{"compound": "Ta2Nb2VN5", "space_group": "C2/m", "method": "GGA-PBE", "calculated energy gap [eV]": 0.0}
{"compound": "ordered SnS0.375Se0.625", "space_group": "C2/m", "method": "PET-MAD-S 1.6 (machine-learned potential)", "polycrystalline shear modulus in the Voigt-Reuss-Hill approximation [GPa]": 26.21, "polycrystalline Young's modulus (Hill) [GPa]": 67.24, "isotropic Poisson ratio (VRH)": 0.282, "polycrystalline longitudinal sound velocity [km/s]": 3.906, "polycrystalline transverse sound velocity [km/s]": 2.151, "Debye temperature from elastic constants [K]": 239.7}
{"compound": "ScTaGe4", "space_group": "F222", "system": "+1.6% strain applied along the [100] axis", "method": "vdW-DF-cx", "N(E) within ~0.2 eV of E_F [states/eV per atom]": 0.349}
{"compound": "Mg2PbAsBr3", "space_group": "P4/mmm", "method": "PET-OMat-S (machine-learned potential)", "remark": "without LO-TO splitting", "maximum zone-center phonon frequency (no LO-TO splitting) [cm-1]": 154}
{"compound": "Al2O3", "space_group": "R-3c", "system": "at the lattice parameters of Ga2O3", "experiment": "unstrained Al2O3 (α (corundum), R-3c): band gap 9.0 eV (approximate value)", "method": "DFT-LDA", "calculated energy gap [eV]": 4.6}
{"compound": "Mg2Ga2O5", "space_group": "P2_1/m", "method": "SevenNet-l3i5+D3(BJ) (machine-learned potential)", "remark": "without LO-TO splitting", "maximum zone-center phonon frequency (no LO-TO splitting) [cm-1]": 767}
{"compound": "NbGe2", "space_group": "Pnma", "method": "MACE-MPA-0 (machine-learned potential)", "lowest Γ-point phonon frequency excluding acoustic modes (imaginary reported as negative) [cm-1]": 93.21}
{"compound": "Cd4SSeTe2", "space_group": "P3m1", "method": "GGA-PBE", "mass per unit volume [g/cm³]": 5.285, "mean NN distance [Å]": 2.709, "lattice parameter a [Å]": 4.490, "c [Å]": 14.68, "average nearest-neighbor distance at the 4-coordinate Cd site [Å]": 2.755}
{"compound": "Mg2TiGeO6", "space_group": "R3", "system": "-1.6% strain applied along the [0001] axis", "method": "GGA-PBEsol", "volume [Å³ per atom]": 10}
{"compound": "MoVS4", "system": "atomically thin sheet, at the lattice parameters of HfVS4", "method": "GGA-PBE", "N(E) within ~0.2 eV of E_F [states/eV per atom]": 0.655, "spin polarization around the Fermi energy [%]": -4.26, "max. atomic spin moment m_s [Bohr magnetons]": 0.781}
{"compound": "ferroelectric LiNbO3", "space_group": "R3c", "system": "-1.5% strain applied along the [11-20] axis", "experiment": "unstrained LiNbO3 (R3c): optical gap 3.72 eV (single crystal, nominally pure, congruent composition (Li-deficient), optical transmission edge)", "method": "GGA-PBE", "calculated energy gap [eV]": 3.5}
{"compound": "MnGaTe2I", "space_group": "P2/m", "method": "r2SCAN meta-GGA", "ΔH_f [eV per atom]": -0.3}
{"compound": "La3Y3TaNbO14", "space_group": "P1", "system": "-0.8% biaxial strain in the (001) plane", "method": "SCAN", "remark": "doubtful", "m_e* [m0]": 1.78}
{"compound": "Zr4Al2CN", "space_group": "P312", "method": "GGA-PBE", "calculated energy gap [eV]": 0.0}
{"compound": "FePtNi3", "space_group": "I4mm", "system": "+1% biaxial strain in the (001) plane", "method": "EAM (force field)", "E_strained − E_unstrained [meV per atom]": 0.119, "mean in-plane stress (negative in compression) [GPa]": 0.131}
{"compound": "Ba2ZrTiSe6", "space_group": "P-3m1", "system": "pressurized to 4.5 GPa", "method": "GGA-PBEsol", "relative change in volume ΔV/V_0 [%]": -7.856}
{"compound": "Hf3SnO8", "space_group": "P-43m", "method": "HSE06@PBE", "calculated smallest valence-to-conduction band gap at the same k-point [eV]": 5.531}
{"compound": "InIO3", "space_group": "P63", "method": "GGA-PBEsol", "ΔH_f [eV per atom]": -0.5}
{"compound": "ZnSiN2", "space_group": "P3m1", "system": "biaxial ε_∥ = +2%, (11-20) plane", "method": "GGA-PBE", "E_strained − E_unstrained [meV per atom]": 8.862, "mean in-plane stress (negative in compression) [GPa]": 6.522}
{"compound": "Cs2AuTiF6", "space_group": "Fm-3m", "system": "pressurized to 3 GPa", "method": "GGA-PBEsol", "density of states at the Fermi energy [states/eV per atom]": 0.574}
{"compound": "Sn2Si4C5Ge", "space_group": "Pm", "system": "+2.4% strain along the [100] axis, no transverse cell relaxation", "method": "DFT-LDA", "N(E) within ~0.4 eV of E_F [states/eV per atom]": 0.104}
{"compound": "Ti7V", "space_group": "P-6m2", "method": "MEAM (force field)", "volume [Å³ per atom]": 17}
{"compound": "B4 ZnO", "experiment": "volume 11.90 Å³/atom (298 K, diffraction)", "method": "GGA-PBEsol", "volume [Å³ per atom]": 12}
{"compound": "NiAgCu2", "space_group": "R3m", "method": "MACE-MPA-0 (machine-learned potential)", "polycrystalline shear modulus in the Voigt-Reuss-Hill approximation [GPa]": 44.79, "polycrystalline Young's modulus (Hill) [GPa]": 120.0, "elastic tensor component C11 [GPa]": 210.2, "elastic tensor component C12 [GPa]": 100.4, "elastic tensor component C13 [GPa]": 75.13, "elastic tensor component C33 [GPa]": 204.9}
{"compound": "ZrSeTe", "system": "sheet", "method": "GGA-PBEsol", "N(E) within ~0.2 eV of E_F [states/eV per atom]": 0.223}
{"compound": "Ba2ZrRuO6", "space_group": "Fm-3m", "system": "biaxial ε_∥ = -1%, (001) plane", "method": "SevenNet-0 (machine-learned potential)", "volume [Å³ per atom]": 14}
{"compound": "Ba2SnPbO6", "space_group": "P4/mmm", "system": "ordered P4/mmm structure with 67% unlike-atom pairs", "method": "r2SCAN meta-GGA", "mass per unit volume [g/cm³]": 7.693, "mean NN distance [Å]": 2.257}
{"compound": "CdSbAlS4", "space_group": "I-4", "method": "PET-OMAD-S (machine-learned potential)", "ΔH_f [eV per atom]": -0.5}
{"compound": "ordered Mg0.5Cd0.5Te", "space_group": "P3m1", "method": "PET-OMAD-S (machine-learned potential)", "elastic tensor component C44 [GPa]": 10.31}
{"compound": "SrIn2", "space_group": "P63/mmc", "system": "-2% uniaxial strain along [1-100]", "method": "GGA-PBE", "lattice parameter a [Å]": 5.031, "c [Å]": 8.185, "mass per unit volume [g/cm³]": 5.795, "mean NN distance [Å]": 3.111, "shortest In–X distance (X in the first shell) [Å]": 2.988, "d_max from In to its first coordination shell [Å]": 3.824}
{"compound": "ordered Cd0.375Zn0.625", "space_group": "Pmm2", "system": "pressurized to 9 GPa", "method": "GGA-PBEsol", "N(E) within ~0.2 eV of E_F [states/eV per atom]": 0.232}
{"compound": "TiWO5", "space_group": "I4mm", "method": "GGA-PBEsol", "volume [Å³ per atom]": 17}